DFT results

- KFeAsO₄ (P2₁2₁2₁, No. 19): PBE+U largest local magnetic moment (spin contribution) 3.730 Bohr magnetons
- Sr₂MnSnO₆ (P4/mmm, No. 123): PBEsol (remark: not the ground state) largest local magnetic moment (spin contribution) 2.656 Bohr magnetons
- MnFeF₄ (Cmmm, No. 65): PBEsol largest local magnetic moment (spin contribution) 4.499 Bohr magnetons
- ZrCr₄In₈ (Fmm2, No. 42): PBE largest local magnetic moment (spin contribution) 3.140 Bohr magnetons
- SrV₂TlO₆ (P4/mmm, No. 123): PBE+U largest local magnetic moment (spin contribution) 0.900 Bohr magnetons
- HfNi₁₂Ga₃ (P4/mmm, No. 123): r2SCAN largest local magnetic moment (spin contribution) 0.357 Bohr magnetons
- La2Mn2SnO9 (C2/m): PBE+U largest local magnetic moment (spin contribution) 3.230 Bohr magnetons
- CsCrOF₃ (Pbam, No. 55): PBE+U largest local magnetic moment (spin contribution) 2.150 Bohr magnetons
- MgNiFe₄O₈ (R3m, No. 160): SCAN largest local magnetic moment (spin contribution) 4.084 Bohr magnetons
- MnBi₂Te₄, free-standing 2D crystal, +1.6% biaxial strain in its plane: HSE06 largest local magnetic moment (spin contribution) 4.444 Bohr magnetons
- Li₂CoCl₄ (Cmmm, No. 65), +1.6% uniaxial strain along [100], other dimensions held: LDA+U largest local magnetic moment (spin contribution) 2.615 Bohr magnetons [experimental value: Li2CoCl4 (Cmmm): ordered moment 2.19 μB (for Co, in a crystal that orders only below 7 K, at 3.5 K, by neutron diffraction, on a powder)]
- InCrV₂O₈ (C2/m, No. 12): PBEsol largest local magnetic moment (spin contribution) 2.634 Bohr magnetons
- MnNbO₄ (Cmmm, No. 65): LDA (remark: not the ground state) largest local magnetic moment (spin contribution) 2.426 Bohr magnetons
- CdCuSn2O6 (R3): HSE06 largest local magnetic moment (spin contribution) 0.684 Bohr magnetons
- BaFe₂P₂O₈ (P1̄, No. 2): HSEsol largest local magnetic moment (spin contribution) 3.679 Bohr magnetons [experimental value: BaFe2P2O8 (R-3): ordered moment 5 μB (for Fe, powder neutron diffraction)]
- CoCrO4 (Cmcm), +2.4% biaxial strain in the (010) plane, other dimensions held: PBE largest local magnetic moment (spin contribution) 2.442 Bohr magnetons, E_strain 8.595 meV atom⁻¹, average of the two in-plane principal stresses (tension taken as positive) 4.494 GPa
- ZrVS₄ (P3̄m1, No. 164): HSE06 largest local magnetic moment (spin contribution) 1.110 Bohr magnetons
- Li5Ni9As7 (P-6): PBE largest local magnetic moment (spin contribution) 0.000 Bohr magnetons
- MnCl₂ (C2/m, No. 12), +4.5% shear strain between [010] and [100]: r2SCAN largest local magnetic moment (spin contribution) 4.412 Bohr magnetons
- NiPS₃ (C2/m, No. 12), +0.75% biaxial strain in the (001) plane: r2SCAN+rVV10 largest local magnetic moment (spin contribution) 1.418 Bohr magnetons [experimental value: unstrained NiPS3 (monoclinic layered honeycomb, C2/m): ordered moment 1.05 μB (for Ni, quoted from earlier experiment)]
- Li₂CoGeO₄ (P2/m, No. 10), +2% uniaxial strain along [010]: PBE largest local magnetic moment (spin contribution) 2.548 Bohr magnetons, E_strain 2.884 meV atom⁻¹, uniaxial stress (tension positive) 5.042 GPa
- TiBi₂FeO₆ (C2/m, No. 12): LDA+U (remark: doubtful) largest local magnetic moment (spin contribution) 4.011 Bohr magnetons
- KVF5 (Pmc21): PBE+U largest local magnetic moment (spin contribution) 0.990 Bohr magnetons
- Y₂PdNi₂ (P4/mbm, No. 127): PBE largest local magnetic moment (spin contribution) 0.000 Bohr magnetons
- Ag6MnV2F18 (P-1): PBE+U largest local magnetic moment (spin contribution) 3.060 Bohr magnetons
- Ba₄Mg₃NiF₁₆ (Cm, No. 8): r2SCAN largest local magnetic moment (spin contribution) 1.770 Bohr magnetons
- lithium niobate-type TiFeO₃, -1% biaxial strain in the (0001) plane: PBE largest local magnetic moment (spin contribution) 3.401 Bohr magnetons, E_strain 1.938 meV atom⁻¹, average of the two in-plane principal stresses (tension taken as positive) -2.767 GPa [experimental value: unstrained TiFeO3 (ilmenite, R-3): ordered moment 4 μB (for Fe)]
- rhombohedral CrCl₃: LDA largest local magnetic moment (spin contribution) 3.155 Bohr magnetons [experimental value: ordered moment 2.86 μB (for Cr, at 5.5 K, by neutron diffraction, on a single crystal)]
- Cu₂NiCrF₇ (Imma, No. 74): r2SCAN largest local magnetic moment (spin contribution) 2.920 Bohr magnetons
- Tl₂FeGeTe₄ (I4̄2m, No. 121): PBE largest local magnetic moment (spin contribution) 3.003 Bohr magnetons
- Cs₃CuMnO₄ (Cmcm, No. 63): PBE+U largest local magnetic moment (spin contribution) 3.800 Bohr magnetons
- Li₇VO₆ (R3, No. 146): r2SCAN largest local magnetic moment (spin contribution) 0.000 Bohr magnetons